Calculated properties

CoAgRb2Cl6 (P-3m1, #164)
functional: PET-OMat-S (machine-learned potential)
remark: without LO-TO splitting
highest phonon wavenumber at q = 0 (without LO–TO splitting): 311 cm-1

AlIrMnNb (F-43m, #216)
functional: PET-OMat-S (machine-learned potential)
remark: without LO-TO splitting
highest phonon wavenumber at q = 0 (without LO–TO splitting): 304 cm-1

Ni2Pt4CoFe (I4/mmm, #139)
functional: PBEsol
remark: without LO-TO splitting
highest phonon wavenumber at q = 0 (without LO–TO splitting): 265 cm-1

Al2CoRh (Fm-3m, #225)
functional: PBEsol
remark: without LO-TO splitting
highest phonon wavenumber at q = 0 (without LO–TO splitting): 350 cm-1

Zn2Ag2Ba (I4/mmm, #139)
functional: PBEsol
remark: without LO-TO splitting
highest phonon wavenumber at q = 0 (without LO–TO splitting): 160 cm-1

MgCu2GeSe4 (I-42m)
functional: PBEsol
remark: without LO-TO splitting
highest phonon wavenumber at q = 0 (without LO–TO splitting): 285 cm-1

Sn2ZrSe6 (P-31m, #162)
functional: rVV10
remark: doubtful: it relaxed to a cell whose proportions differ from the given one's by over 8%; without LO-TO splitting
highest phonon wavenumber at q = 0 (without LO–TO splitting): 217 cm-1

Ru2WNbTa2 (Cmmm, #65)
functional: PET-OMAD-S (machine-learned potential)
remark: without LO-TO splitting
highest phonon wavenumber at q = 0 (without LO–TO splitting): 230 cm-1

ScNbPt2Sn2 (Pmn21)
functional: PET-OMat-S+D3(BJ) (machine-learned potential)
remark: without LO-TO splitting
highest phonon wavenumber at q = 0 (without LO–TO splitting): 267 cm-1

GaInZn (C2/m, #12)
functional: PET-OMAD-S (machine-learned potential)
remark: without LO-TO splitting
highest phonon wavenumber at q = 0 (without LO–TO splitting): 180 cm-1

Ni2PdCoFe2 (C2/m, #12)
functional: PBEsol
remark: without LO-TO splitting
highest phonon wavenumber at q = 0 (without LO–TO splitting): 284 cm-1

magnesium metagermanate (P21/m, #11)
functional: MACE-MPA-0+D3(BJ) (machine-learned potential)
remark: without LO-TO splitting
highest phonon wavenumber at q = 0 (without LO–TO splitting): 813 cm-1
measured: MgGeO3 (R-3): highest zone-centre phonon 722 cm⁻¹ (powder, Raman and infrared spectroscopy)

ZnCd2SeTe2 (Cm, #8)
functional: MACE-MPA-0 (machine-learned potential)
remark: without LO-TO splitting
highest phonon wavenumber at q = 0 (without LO–TO splitting): 187 cm-1

Ti2ScN2 (Immm, #71)
functional: PBEsol
remark: without LO-TO splitting
highest phonon wavenumber at q = 0 (without LO–TO splitting): 585 cm-1

Ir2WTi3 (P4/mmm, #123)
functional: PET-OMat-S (machine-learned potential)
remark: without LO-TO splitting
highest phonon wavenumber at q = 0 (without LO–TO splitting): 309 cm-1

FeCrNbTa (P4mm, #99)
functional: PBEsol
remark: without LO-TO splitting
highest phonon wavenumber at q = 0 (without LO–TO splitting): 295 cm-1